Relaxed structures from a DFT study of Li on Mo's site in MoTe2 (P63/mmc)

They can include metastable forms and reference structures, such as a clean host or a free molecule. Learned potentials proposed many of the starting structures, and made any amorphous part.

A periodic cell (LiMo37Te76, net moment 1 μB), relaxed in r2SCAN+rVV10 with forces of up to 0.12 eV/Å left:
114
Lattice="-12.3977 -9.2029 0 -14.1688 6.1353 0 -7.0844 0 -14.1809" pbc="T T T"
Te -19.478 -4.946 -12.482
Te -28.298 -2.07 -12.464
Te -10.677 -2.075 -12.496
Te -21.258 -1.966 -12.453
Te -17.697 -1.978 -12.459
Te -12.402 0.998 -12.469
Te -17.639 4.064 -12.497
Te -17.677 -8.249 -12.363
Te -26.53 -5.114 -12.419
Te -22.984 -5.105 -12.424
Te -15.97 -5.115 -12.416
Te -14.169 -2.053 -12.417
Te -24.781 -2.039 -12.441
Te -26.577 1.009 -12.431
Te -23.036 1.047 -12.435
Te -15.919 1.036 -12.44
Te -19.469 1.053 -12.432
Te -21.236 4.099 -12.409
Te -8.841 0.983 -12.331
Mo -15.837 -7.193 -10.638
Li -19.351 -6.867 -10.638
Mo -28.334 -4.103 -10.637
Mo -24.761 -4.073 -10.637
Mo -14.175 -4.109 -10.635
Mo -21.259 -3.967 -10.638
Mo -17.708 -3.969 -10.637
Mo -8.976 -1.165 -10.634
Mo -26.553 -1.043 -10.636
Mo -23.034 -0.988 -10.637
Mo -19.464 -0.988 -10.638
Mo -15.938 -0.994 -10.639
Mo -12.371 -1.021 -10.637
Mo -21.254 2.043 -10.637
Mo -14.138 2.025 -10.639
Mo -10.713 2.032 -10.639
Mo -24.816 2.066 -10.637
Mo -17.678 2.076 -10.64
Mo -19.345 4.997 -10.637
Te -17.676 -8.249 -8.91
Te -22.982 -5.106 -8.852
Te -15.971 -5.115 -8.857
Te -14.169 -2.051 -8.856
Te -8.841 0.985 -8.942
Te -21.234 4.097 -8.864
Te -14.133 4.087 -8.855
Te -12.405 -5.127 -8.842
Te -19.478 -4.945 -8.792
Te -28.3 -2.07 -8.81
Te -10.681 -2.076 -8.776
Te -24.779 -2.04 -8.831
Te -21.257 -1.967 -8.823
Te -17.696 -1.978 -8.817
Te -23.035 1.048 -8.838
Te -15.919 1.036 -8.839
Te -12.4 1 -8.809
Te -19.466 1.053 -8.845
Te -17.638 4.06 -8.781
Te -8.851 -1.021 -5.351
Te -19.475 -7.156 -5.35
Te -15.937 -7.158 -5.345
Te -12.395 -7.156 -5.34
Te -24.792 -4.091 -5.343
Te -21.253 -4.085 -5.346
Te -17.702 -4.085 -5.347
Te -14.167 -4.089 -5.344
Te -10.626 -4.095 -5.34
Te -23.025 -1.023 -5.341
Te -19.481 -1.021 -5.342
Te -15.937 -1.021 -5.342
Te -12.399 -1.024 -5.341
Te -5.307 -1.021 -5.345
Te -21.252 2.042 -5.347
Te -17.707 2.043 -5.339
Te -14.166 2.049 -5.342
Te -10.618 2.044 -5.35
Te -15.933 5.112 -5.339
Mo -19.477 -5.109 -3.554
Mo -10.622 -2.044 -3.55
Mo -7.084 -2.047 -3.551
Mo -8.849 1.023 -3.551
Mo -14.166 -8.18 -3.546
Mo -23.02 -5.113 -3.547
Mo -15.936 -5.112 -3.547
Mo -12.398 -5.11 -3.54
Mo -8.853 -5.115 -3.545
Mo -24.794 -2.046 -3.544
Mo -21.254 -2.043 -3.544
Mo -17.708 -2.043 -3.545
Mo -14.17 -2.045 -3.545
Mo -19.482 1.024 -3.545
Mo -15.935 1.023 -3.544
Mo -12.394 1.024 -3.55
Mo -5.309 1.025 -3.547
Mo -17.706 4.091 -3.544
Mo -14.164 4.091 -3.541
Te -21.246 -4.092 -1.754
Te -12.394 -1.022 -1.753
Te -8.851 -1.022 -1.754
Te -5.314 -1.023 -1.755
Te -10.621 2.041 -1.755
Te -7.08 2.049 -1.754
Te -15.934 -7.157 -1.747
Te -12.396 -7.157 -1.745
Te -24.788 -4.09 -1.745
Te -17.707 -4.091 -1.749
Te -14.169 -4.088 -1.744
Te -10.621 -4.087 -1.747
Te -7.084 -4.09 -1.748
Te -23.027 -1.025 -1.743
Te -19.48 -1.021 -1.749
Te -15.939 -1.021 -1.746
Te -17.708 2.043 -1.75
Te -14.163 2.045 -1.746
Te -15.935 5.116 -1.744

A periodic cell (LiMo37Te76, charge -4, net moment 1 μB), relaxed in r2SCAN+rVV10 with forces of up to 0.17 eV/Å left:
114
Lattice="-12.3977 -9.2029 0 -14.1688 6.1353 0 -7.0844 0 -14.1809" pbc="T T T"
Te -28.257 -2.086 -12.479
Te -10.68 -2.059 -12.462
Te -21.248 -1.959 -12.458
Te -17.72 -1.951 -12.483
Te -12.413 1.003 -12.464
Te -17.643 4.076 -12.464
Te -17.635 -8.222 -12.432
Te -16.018 -5.151 -12.361
Te -26.518 -5.129 -12.425
Te -22.975 -5.119 -12.412
Te -19.488 -5.006 -12.439
Te -14.197 -2.059 -12.421
Te -24.755 -2.038 -12.429
Te -26.592 1.008 -12.433
Te -15.923 1.034 -12.443
Te -8.911 0.996 -12.441
Te -23.039 1.077 -12.43
Te -19.48 1.086 -12.42
Te -21.249 4.157 -12.397
Mo -15.786 -7.283 -10.635
Li -19.413 -7.095 -10.63
Mo -28.286 -4.1 -10.636
Mo -24.757 -4.085 -10.638
Mo -14.18 -4.105 -10.635
Mo -21.276 -3.941 -10.641
Mo -17.751 -3.882 -10.635
Mo -8.966 -1.09 -10.638
Mo -26.537 -1.041 -10.637
Mo -23.005 -0.96 -10.638
Mo -19.469 -0.966 -10.637
Mo -15.959 -0.991 -10.636
Mo -12.418 -1.022 -10.636
Mo -14.155 2.016 -10.636
Mo -10.731 2.021 -10.638
Mo -24.844 2.053 -10.635
Mo -21.266 2.088 -10.635
Mo -17.661 2.064 -10.635
Mo -19.353 5.033 -10.634
Te -16.019 -5.152 -8.911
Te -22.972 -5.118 -8.866
Te -19.48 1.085 -8.851
Te -21.249 4.158 -8.873
Te -17.633 -8.222 -8.835
Te -12.423 -5.129 -8.838
Te -19.488 -5.001 -8.834
Te -28.255 -2.086 -8.794
Te -14.197 -2.059 -8.85
Te -10.679 -2.057 -8.81
Te -24.752 -2.039 -8.845
Te -21.247 -1.965 -8.819
Te -17.719 -1.95 -8.79
Te -15.922 1.033 -8.829
Te -12.409 1.004 -8.809
Te -8.907 1 -8.833
Te -23.038 1.074 -8.841
Te -17.639 4.075 -8.806
Te -14.117 4.075 -8.849
Te -19.477 -7.158 -5.359
Te -15.933 -7.159 -5.354
Te -21.257 -4.085 -5.352
Te -17.706 -4.09 -5.356
Te -8.855 -1.024 -5.36
Te -5.309 -1.024 -5.352
Te -10.624 2.048 -5.36
Te -12.396 -7.158 -5.326
Te -24.794 -4.086 -5.344
Te -14.171 -4.093 -5.343
Te -10.631 -4.094 -5.339
Te -23.028 -1.024 -5.338
Te -19.484 -1.02 -5.343
Te -15.935 -1.021 -5.341
Te -12.4 -1.027 -5.344
Te -21.257 2.045 -5.343
Te -17.712 2.046 -5.339
Te -14.169 2.053 -5.341
Te -15.936 5.116 -5.338
Mo -19.478 -5.106 -3.559
Mo -12.394 1.026 -3.552
Mo -8.856 1.02 -3.562
Mo -5.305 1.023 -3.555
Mo -14.175 -8.182 -3.535
Mo -23.027 -5.111 -3.544
Mo -15.939 -5.114 -3.546
Mo -12.399 -5.105 -3.535
Mo -8.858 -5.115 -3.543
Mo -24.787 -2.05 -3.533
Mo -21.255 -2.042 -3.544
Mo -17.71 -2.046 -3.548
Mo -14.17 -2.049 -3.542
Mo -10.623 -2.044 -3.548
Mo -7.085 -2.043 -3.548
Mo -19.484 1.023 -3.543
Mo -15.938 1.025 -3.543
Mo -17.709 4.093 -3.542
Mo -14.165 4.096 -3.542
Te -21.248 -4.095 -1.752
Te -12.395 -1.018 -1.752
Te -8.852 -1.017 -1.755
Te -10.62 2.042 -1.756
Te -7.082 2.048 -1.765
Te -15.943 -7.158 -1.738
Te -12.397 -7.157 -1.737
Te -24.79 -4.092 -1.732
Te -17.711 -4.094 -1.749
Te -14.171 -4.092 -1.735
Te -10.626 -4.086 -1.737
Te -7.089 -4.089 -1.747
Te -23.022 -1.024 -1.731
Te -19.479 -1.024 -1.749
Te -15.941 -1.022 -1.747
Te -5.316 -1.018 -1.749
Te -17.711 2.046 -1.747
Te -14.163 2.048 -1.746
Te -15.939 5.114 -1.732

A periodic cell (LiMo37Te76, charge -3, net moment 2 μB), relaxed in r2SCAN+rVV10:
114
Lattice="-12.3977 -9.2029 0 -14.1688 6.1353 0 -7.0844 0 -14.1809" pbc="T T T"
Te -28.26 -2.094 -12.482
Te -17.725 -1.962 -12.483
Te -12.448 0.986 -12.458
Te -17.665 4.075 -12.455
Te -17.616 -8.225 -12.447
Te -16.02 -5.159 -12.361
Te -26.533 -5.135 -12.427
Te -22.985 -5.145 -12.406
Te -19.479 -5.017 -12.44
Te -24.761 -2.056 -12.428
Te -14.211 -2.074 -12.43
Te -10.691 -2.085 -12.449
Te -21.252 -1.985 -12.45
Te -26.6 0.992 -12.436
Te -15.945 1.024 -12.444
Te -8.934 0.974 -12.428
Te -23.042 1.051 -12.434
Te -19.494 1.07 -12.426
Te -21.268 4.143 -12.406
Mo -15.786 -7.291 -10.636
Li -19.433 -7.135 -10.632
Mo -28.298 -4.101 -10.636
Mo -24.769 -4.104 -10.636
Mo -14.185 -4.111 -10.636
Mo -21.276 -3.971 -10.635
Mo -17.753 -3.894 -10.634
Mo -26.546 -1.055 -10.636
Mo -8.97 -1.084 -10.635
Mo -23.016 -0.98 -10.635
Mo -19.473 -0.978 -10.635
Mo -15.965 -1.006 -10.636
Mo -12.444 -1.043 -10.636
Mo -24.846 2.019 -10.635
Mo -17.691 2.05 -10.636
Mo -14.183 2.015 -10.636
Mo -10.733 1.977 -10.635
Mo -21.277 2.075 -10.636
Mo -19.392 5.039 -10.636
Te -16.019 -5.161 -8.911
Te -22.986 -5.147 -8.865
Te -21.267 4.142 -8.865
Te -17.619 -8.224 -8.827
Te -12.431 -5.145 -8.836
Te -19.48 -5.014 -8.826
Te -28.259 -2.094 -8.79
Te -24.762 -2.056 -8.843
Te -14.211 -2.073 -8.842
Te -10.693 -2.085 -8.821
Te -21.252 -1.984 -8.821
Te -17.725 -1.96 -8.787
Te -15.945 1.023 -8.829
Te -12.449 0.986 -8.815
Te -8.941 0.97 -8.834
Te -23.042 1.052 -8.836
Te -19.495 1.071 -8.846
Te -17.664 4.074 -8.818
Te -14.135 4.068 -8.845
Te -19.479 -7.158 -5.356
Te -15.934 -7.157 -5.352
Te -21.256 -4.085 -5.352
Te -17.706 -4.089 -5.355
Te -8.855 -1.025 -5.354
Te -5.31 -1.023 -5.352
Te -10.628 2.047 -5.356
Te -12.395 -7.157 -5.329
Te -24.794 -4.086 -5.341
Te -14.169 -4.093 -5.343
Te -10.63 -4.093 -5.34
Te -23.028 -1.023 -5.339
Te -19.484 -1.02 -5.343
Te -15.936 -1.021 -5.34
Te -12.397 -1.026 -5.343
Te -21.256 2.046 -5.344
Te -17.711 2.047 -5.341
Te -14.169 2.051 -5.341
Te -15.938 5.115 -5.339
Mo -19.48 -5.107 -3.558
Mo -8.858 1.022 -3.558
Mo -5.307 1.022 -3.554
Mo -14.173 -8.18 -3.537
Mo -23.026 -5.113 -3.545
Mo -15.939 -5.113 -3.545
Mo -12.398 -5.107 -3.535
Mo -8.857 -5.113 -3.544
Mo -24.789 -2.048 -3.533
Mo -21.254 -2.043 -3.543
Mo -17.709 -2.046 -3.548
Mo -14.169 -2.048 -3.543
Mo -10.623 -2.046 -3.545
Mo -7.083 -2.045 -3.546
Mo -19.483 1.024 -3.544
Mo -15.939 1.025 -3.543
Mo -12.396 1.024 -3.549
Mo -17.711 4.092 -3.544
Mo -14.166 4.093 -3.542
Te -21.25 -4.094 -1.752
Te -8.852 -1.018 -1.754
Te -10.623 2.043 -1.753
Te -7.084 2.048 -1.762
Te -15.944 -7.157 -1.741
Te -12.397 -7.157 -1.737
Te -24.792 -4.092 -1.735
Te -17.712 -4.093 -1.75
Te -14.171 -4.091 -1.736
Te -10.625 -4.088 -1.736
Te -7.087 -4.09 -1.745
Te -23.022 -1.021 -1.733
Te -19.479 -1.022 -1.749
Te -15.941 -1.022 -1.747
Te -12.396 -1.02 -1.749
Te -5.315 -1.019 -1.748
Te -17.712 2.047 -1.747
Te -14.165 2.048 -1.745
Te -15.941 5.114 -1.737

A periodic cell (LiMo37Te76, charge -1, net moment 2 μB), relaxed in r2SCAN+rVV10 with forces of up to 0.13 eV/Å left:
114
Lattice="-12.3977 -9.2029 0 -14.1688 6.1353 0 -7.0844 0 -14.1809" pbc="T T T"
Te -19.523 -4.98 -12.458
Te -28.296 -2.079 -12.452
Te -10.673 -2.065 -12.477
Te -21.267 -1.959 -12.47
Te -17.717 -2.001 -12.452
Te -12.436 0.983 -12.487
Te -17.654 4.046 -12.466
Te -17.645 -8.283 -12.439
Te -15.997 -5.151 -12.404
Te -26.539 -5.135 -12.427
Te -22.992 -5.116 -12.41
Te -14.186 -2.07 -12.418
Te -24.781 -2.048 -12.442
Te -26.589 1.004 -12.436
Te -23.045 1.05 -12.431
Te -19.48 1.045 -12.43
Te -15.93 1.014 -12.445
Te -21.243 4.1 -12.424
Te -8.867 1.015 -12.348
Mo -15.864 -7.233 -10.633
Li -19.217 -6.956 -10.624
Mo -28.319 -4.117 -10.637
Mo -24.782 -4.084 -10.64
Mo -14.192 -4.129 -10.636
Mo -17.733 -3.994 -10.636
Mo -21.276 -3.925 -10.638
Mo -8.936 -1.144 -10.639
Mo -26.544 -1.04 -10.638
Mo -23.035 -0.992 -10.638
Mo -19.49 -0.997 -10.636
Mo -15.951 -1.007 -10.637
Mo -12.395 -1.021 -10.638
Mo -17.68 2.036 -10.636
Mo -14.155 2.009 -10.637
Mo -10.765 1.996 -10.647
Mo -24.835 2.056 -10.638
Mo -21.26 2.058 -10.636
Mo -19.385 5.004 -10.638
Te -8.839 1.025 -8.968
Te -15.995 -5.15 -8.866
Te -22.992 -5.122 -8.874
Te -14.185 -2.068 -8.856
Te -21.244 4.103 -8.85
Te -17.622 -8.286 -8.811
Te -12.418 -5.133 -8.838
Te -19.525 -4.97 -8.808
Te -28.29 -2.079 -8.821
Te -24.78 -2.051 -8.835
Te -10.672 -2.065 -8.801
Te -21.269 -1.959 -8.805
Te -17.717 -2 -8.82
Te -23.046 1.049 -8.844
Te -19.48 1.045 -8.843
Te -15.928 1.015 -8.828
Te -12.424 0.985 -8.793
Te -17.653 4.047 -8.807
Te -14.139 4.069 -8.848
Te -19.477 -7.157 -5.353
Te -8.853 -1.02 -5.351
Te -10.62 2.046 -5.352
Te -15.933 -7.156 -5.348
Te -12.395 -7.156 -5.333
Te -24.793 -4.087 -5.342
Te -21.256 -4.083 -5.348
Te -17.706 -4.087 -5.35
Te -14.169 -4.09 -5.342
Te -10.628 -4.092 -5.339
Te -23.028 -1.021 -5.338
Te -19.482 -1.02 -5.342
Te -15.937 -1.022 -5.343
Te -12.397 -1.025 -5.341
Te -5.309 -1.026 -5.346
Te -21.256 2.044 -5.343
Te -17.711 2.046 -5.342
Te -14.168 2.051 -5.342
Te -15.936 5.116 -5.34
Mo -19.48 -5.108 -3.556
Mo -12.394 1.025 -3.55
Mo -8.852 1.022 -3.552
Mo -5.307 1.024 -3.552
Mo -14.168 -8.178 -3.541
Mo -23.023 -5.113 -3.548
Mo -15.939 -5.112 -3.545
Mo -12.398 -5.108 -3.537
Mo -8.857 -5.113 -3.542
Mo -24.791 -2.047 -3.536
Mo -21.255 -2.042 -3.544
Mo -17.709 -2.044 -3.547
Mo -14.17 -2.045 -3.544
Mo -10.622 -2.044 -3.547
Mo -7.085 -2.046 -3.548
Mo -19.482 1.025 -3.545
Mo -15.938 1.024 -3.546
Mo -17.707 4.091 -3.544
Mo -14.165 4.093 -3.543
Te -21.25 -4.092 -1.753
Te -17.711 -4.091 -1.751
Te -12.395 -1.02 -1.752
Te -8.852 -1.02 -1.752
Te -5.314 -1.021 -1.754
Te -10.622 2.043 -1.754
Te -7.081 2.049 -1.76
Te -15.939 -7.157 -1.744
Te -12.396 -7.156 -1.74
Te -24.79 -4.094 -1.741
Te -14.172 -4.087 -1.742
Te -10.625 -4.086 -1.741
Te -7.086 -4.089 -1.746
Te -23.024 -1.022 -1.738
Te -19.481 -1.021 -1.749
Te -15.941 -1.02 -1.749
Te -17.709 2.046 -1.749
Te -14.165 2.046 -1.749
Te -15.937 5.116 -1.743

A periodic cell (LiMo37Te76, charge +1), relaxed in r2SCAN+rVV10:
114
Lattice="-12.3977 -9.2029 0 -14.1688 6.1353 0 -7.0844 0 -14.1809" pbc="T T T"
Te -23.02 -5.067 -12.451
Te -28.289 -2.066 -12.451
Te -17.703 -1.951 -12.453
Te -21.267 -1.943 -12.451
Te -17.645 4.05 -12.461
Te -21.242 4.089 -12.45
Te -17.628 -8.324 -12.418
Te -26.543 -5.111 -12.419
Te -16.027 -5.145 -12.361
Te -19.549 -4.909 -12.449
Te -24.792 -2.028 -12.421
Te -14.167 -2.044 -12.409
Te -10.627 -2.019 -12.435
Te -26.589 1.039 -12.421
Te -15.907 1.037 -12.416
Te -12.379 1.033 -12.436
Te -23.046 1.059 -12.428
Te -19.482 1.067 -12.411
Te -8.711 1.125 -12.243
Mo -15.876 -7.282 -10.619
Li -19.103 -6.872 -10.625
Mo -28.319 -4.093 -10.621
Mo -24.776 -4.086 -10.624
Mo -14.193 -4.093 -10.621
Mo -21.369 -3.932 -10.618
Mo -17.801 -3.935 -10.627
Mo -8.837 -1.089 -10.61
Mo -26.563 -1.012 -10.626
Mo -23.034 -0.972 -10.626
Mo -19.475 -0.977 -10.621
Mo -15.93 -1 -10.618
Mo -12.375 -0.997 -10.619
Mo -24.813 2.074 -10.625
Mo -21.28 2.087 -10.622
Mo -17.681 2.064 -10.619
Mo -14.13 2.056 -10.618
Mo -10.667 2.117 -10.631
Mo -19.423 4.939 -10.628
Te -8.693 1.1 -9.001
Te -16.03 -5.142 -8.885
Te -17.61 -8.316 -8.817
Te -23.023 -5.071 -8.798
Te -12.418 -5.099 -8.826
Te -19.564 -4.918 -8.808
Te -28.282 -2.064 -8.795
Te -24.793 -2.026 -8.831
Te -17.709 -1.959 -8.79
Te -14.166 -2.045 -8.829
Te -10.633 -2.032 -8.806
Te -21.275 -1.937 -8.795
Te -15.908 1.039 -8.821
Te -12.366 1.034 -8.805
Te -23.048 1.059 -8.821
Te -19.485 1.067 -8.831
Te -21.235 4.087 -8.79
Te -17.651 4.061 -8.781
Te -14.145 4.096 -8.822
Te -19.476 -7.159 -5.337
Te -15.937 -7.161 -5.339
Te -12.394 -7.156 -5.33
Te -24.796 -4.089 -5.331
Te -21.257 -4.082 -5.335
Te -17.712 -4.088 -5.342
Te -14.174 -4.091 -5.338
Te -10.629 -4.092 -5.33
Te -23.029 -1.021 -5.326
Te -19.487 -1.017 -5.331
Te -15.941 -1.019 -5.337
Te -12.396 -1.024 -5.337
Te -8.851 -1.018 -5.336
Te -5.31 -1.029 -5.328
Te -21.259 2.042 -5.328
Te -17.713 2.046 -5.328
Te -14.169 2.049 -5.334
Te -10.613 2.041 -5.339
Te -15.938 5.111 -5.329
Mo -14.165 -8.178 -3.539
Mo -23.022 -5.116 -3.541
Mo -19.481 -5.111 -3.545
Mo -15.943 -5.114 -3.541
Mo -12.401 -5.109 -3.534
Mo -8.861 -5.114 -3.529
Mo -24.795 -2.046 -3.529
Mo -21.256 -2.042 -3.532
Mo -17.712 -2.044 -3.54
Mo -14.172 -2.043 -3.543
Mo -10.624 -2.043 -3.539
Mo -7.086 -2.048 -3.534
Mo -19.485 1.025 -3.531
Mo -15.939 1.023 -3.537
Mo -12.393 1.024 -3.545
Mo -8.847 1.023 -3.537
Mo -5.308 1.022 -3.537
Mo -17.708 4.09 -3.529
Mo -14.167 4.09 -3.534
Te -15.933 -7.159 -1.74
Te -12.398 -7.154 -1.737
Te -24.79 -4.097 -1.738
Te -21.251 -4.093 -1.745
Te -17.713 -4.09 -1.746
Te -14.177 -4.084 -1.744
Te -10.632 -4.084 -1.734
Te -7.09 -4.092 -1.732
Te -23.027 -1.025 -1.729
Te -19.481 -1.022 -1.739
Te -15.942 -1.022 -1.743
Te -12.398 -1.02 -1.747
Te -8.854 -1.021 -1.741
Te -5.314 -1.023 -1.738
Te -17.71 2.043 -1.737
Te -14.165 2.042 -1.742
Te -10.623 2.042 -1.745
Te -7.079 2.049 -1.743
Te -15.936 5.121 -1.736

A periodic cell (LiMo37Te76, charge -2, net moment 3 μB), relaxed in r2SCAN+rVV10:
114
Lattice="-12.3977 -9.2029 0 -14.1688 6.1353 0 -7.0844 0 -14.1809" pbc="T T T"
Te -19.51 -4.976 -12.458
Te -28.28 -2.091 -12.474
Te -10.681 -2.074 -12.46
Te -21.264 -1.969 -12.454
Te -17.72 -1.968 -12.476
Te -12.425 0.986 -12.468
Te -17.661 4.06 -12.459
Te -17.636 -8.267 -12.445
Te -16.021 -5.162 -12.367
Te -26.536 -5.135 -12.427
Te -22.997 -5.127 -12.417
Te -24.778 -2.051 -12.43
Te -14.198 -2.073 -12.425
Te -26.599 0.997 -12.434
Te -23.049 1.049 -12.434
Te -15.928 1.02 -12.441
Te -19.487 1.059 -12.427
Te -21.259 4.103 -12.425
Te -8.849 1.009 -12.337
Mo -15.827 -7.29 -10.636
Li -19.26 -6.987 -10.639
Mo -28.306 -4.105 -10.637
Mo -24.775 -4.099 -10.637
Mo -14.189 -4.115 -10.635
Mo -21.297 -3.953 -10.637
Mo -17.761 -3.916 -10.636
Mo -8.936 -1.121 -10.637
Mo -26.56 -1.049 -10.635
Mo -23.03 -0.98 -10.636
Mo -19.475 -0.984 -10.636
Mo -15.956 -1.01 -10.636
Mo -12.421 -1.032 -10.636
Mo -24.843 2.038 -10.635
Mo -17.681 2.042 -10.637
Mo -14.155 2.013 -10.637
Mo -10.73 2.003 -10.638
Mo -21.274 2.062 -10.636
Mo -19.407 4.996 -10.637
Te -16.022 -5.163 -8.905
Te -22.997 -5.128 -8.858
Te -8.85 1.011 -8.939
Te -17.638 -8.266 -8.828
Te -12.43 -5.139 -8.836
Te -19.51 -4.977 -8.815
Te -28.28 -2.093 -8.798
Te -24.777 -2.053 -8.842
Te -14.198 -2.071 -8.845
Te -10.681 -2.072 -8.812
Te -21.262 -1.97 -8.818
Te -17.72 -1.969 -8.796
Te -23.048 1.05 -8.837
Te -15.929 1.02 -8.833
Te -12.423 0.986 -8.805
Te -19.487 1.059 -8.846
Te -21.258 4.106 -8.848
Te -17.661 4.06 -8.815
Te -14.138 4.068 -8.847
Te -19.478 -7.157 -5.353
Te -15.936 -7.157 -5.351
Te -17.708 -4.089 -5.352
Te -8.855 -1.022 -5.35
Te -10.622 2.045 -5.352
Te -12.395 -7.156 -5.333
Te -24.796 -4.087 -5.341
Te -21.257 -4.084 -5.348
Te -14.172 -4.092 -5.343
Te -10.63 -4.092 -5.34
Te -23.028 -1.023 -5.338
Te -19.485 -1.02 -5.342
Te -15.938 -1.021 -5.342
Te -12.398 -1.026 -5.343
Te -5.31 -1.025 -5.348
Te -21.256 2.043 -5.343
Te -17.712 2.045 -5.341
Te -14.169 2.05 -5.341
Te -15.937 5.113 -5.339
Mo -19.48 -5.108 -3.556
Mo -8.853 1.023 -3.552
Mo -5.308 1.022 -3.552
Mo -14.17 -8.179 -3.543
Mo -23.025 -5.114 -3.547
Mo -15.941 -5.113 -3.545
Mo -12.4 -5.107 -3.537
Mo -8.858 -5.114 -3.543
Mo -24.791 -2.047 -3.535
Mo -21.256 -2.043 -3.542
Mo -17.71 -2.045 -3.548
Mo -14.17 -2.047 -3.544
Mo -10.624 -2.045 -3.546
Mo -7.084 -2.046 -3.547
Mo -19.483 1.024 -3.543
Mo -15.939 1.024 -3.544
Mo -12.395 1.024 -3.549
Mo -17.71 4.091 -3.543
Mo -14.167 4.092 -3.541
Te -21.251 -4.094 -1.752
Te -17.713 -4.091 -1.75
Te -12.397 -1.021 -1.75
Te -8.852 -1.02 -1.753
Te -5.315 -1.021 -1.75
Te -10.623 2.043 -1.752
Te -7.081 2.048 -1.758
Te -15.94 -7.158 -1.745
Te -12.398 -7.157 -1.74
Te -24.792 -4.094 -1.739
Te -14.174 -4.089 -1.741
Te -10.627 -4.087 -1.739
Te -7.088 -4.09 -1.745
Te -23.024 -1.022 -1.735
Te -19.481 -1.022 -1.749
Te -15.942 -1.022 -1.747
Te -17.711 2.046 -1.747
Te -14.165 2.045 -1.746
Te -15.94 5.117 -1.741

A periodic cell (LiMo37Te76, charge -1, net moment 2 μB), relaxed in r2SCAN+rVV10:
114
Lattice="-12.3977 -9.2029 0 -14.1688 6.1353 0 -7.0844 0 -14.1809" pbc="T T T"
Te -10.708 -2.077 -12.477
Te -21.296 -1.963 -12.464
Te -17.744 -2.009 -12.453
Te -12.462 0.98 -12.485
Te -17.678 4.039 -12.465
Te -17.661 -8.289 -12.449
Te -16.024 -5.159 -12.399
Te -26.568 -5.14 -12.425
Te -23.024 -5.126 -12.406
Te -19.558 -4.999 -12.45
Te -28.323 -2.085 -12.448
Te -24.808 -2.052 -12.434
Te -14.214 -2.076 -12.42
Te -26.617 0.999 -12.432
Te -23.074 1.048 -12.432
Te -19.507 1.039 -12.425
Te -15.955 1.005 -12.439
Te -21.274 4.102 -12.412
Te -8.883 1.01 -12.34
Mo -15.886 -7.243 -10.632
Li -19.262 -7.014 -10.64
Mo -28.344 -4.121 -10.633
Mo -24.81 -4.09 -10.635
Mo -14.219 -4.126 -10.632
Mo -17.761 -3.994 -10.632
Mo -21.302 -3.934 -10.635
Mo -8.982 -1.138 -10.638
Mo -26.579 -1.046 -10.633
Mo -23.06 -0.985 -10.634
Mo -19.51 -1.007 -10.633
Mo -15.977 -1.023 -10.634
Mo -12.426 -1.03 -10.635
Mo -24.859 2.048 -10.632
Mo -21.291 2.048 -10.634
Mo -17.706 2.029 -10.634
Mo -14.179 2.006 -10.634
Mo -10.795 1.993 -10.639
Mo -19.397 5.002 -10.634
Te -8.871 1.019 -8.955
Te -16.022 -5.159 -8.865
Te -23.024 -5.127 -8.867
Te -21.276 4.104 -8.858
Te -17.661 -8.289 -8.817
Te -12.448 -5.137 -8.833
Te -19.557 -4.997 -8.814
Te -28.32 -2.085 -8.817
Te -24.807 -2.053 -8.835
Te -14.213 -2.073 -8.848
Te -10.705 -2.072 -8.795
Te -21.296 -1.966 -8.803
Te -17.743 -2.007 -8.813
Te -23.073 1.048 -8.834
Te -19.507 1.039 -8.842
Te -15.954 1.006 -8.83
Te -12.456 0.982 -8.789
Te -17.678 4.039 -8.801
Te -14.168 4.064 -8.843
Te -19.477 -7.157 -5.349
Te -15.936 -7.157 -5.347
Te -12.394 -7.156 -5.333
Te -24.795 -4.089 -5.34
Te -21.258 -4.084 -5.346
Te -17.708 -4.088 -5.35
Te -14.171 -4.091 -5.341
Te -10.63 -4.091 -5.339
Te -23.028 -1.023 -5.337
Te -19.484 -1.019 -5.34
Te -15.938 -1.021 -5.34
Te -12.398 -1.025 -5.34
Te -8.853 -1.019 -5.348
Te -5.31 -1.027 -5.343
Te -21.256 2.044 -5.341
Te -17.712 2.046 -5.338
Te -14.168 2.05 -5.34
Te -10.618 2.043 -5.35
Te -15.937 5.113 -5.337
Mo -19.48 -5.108 -3.554
Mo -14.169 -8.179 -3.541
Mo -23.025 -5.113 -3.545
Mo -15.941 -5.113 -3.544
Mo -12.4 -5.108 -3.537
Mo -8.859 -5.114 -3.543
Mo -24.793 -2.048 -3.536
Mo -21.256 -2.042 -3.542
Mo -17.711 -2.045 -3.545
Mo -14.171 -2.046 -3.543
Mo -10.625 -2.044 -3.545
Mo -7.086 -2.046 -3.545
Mo -19.485 1.024 -3.542
Mo -15.94 1.024 -3.543
Mo -12.396 1.024 -3.549
Mo -8.851 1.022 -3.548
Mo -5.308 1.022 -3.549
Mo -17.71 4.091 -3.54
Mo -14.168 4.091 -3.541
Te -21.25 -4.092 -1.751
Te -10.622 2.043 -1.752
Te -7.079 2.05 -1.754
Te -15.937 -7.157 -1.743
Te -12.396 -7.156 -1.74
Te -24.792 -4.095 -1.739
Te -17.711 -4.091 -1.749
Te -14.173 -4.088 -1.741
Te -10.626 -4.087 -1.74
Te -7.088 -4.091 -1.745
Te -23.024 -1.022 -1.737
Te -19.481 -1.022 -1.747
Te -15.942 -1.021 -1.747
Te -12.396 -1.02 -1.749
Te -8.853 -1.021 -1.749
Te -5.315 -1.021 -1.749
Te -17.711 2.046 -1.746
Te -14.165 2.046 -1.746
Te -15.938 5.119 -1.739
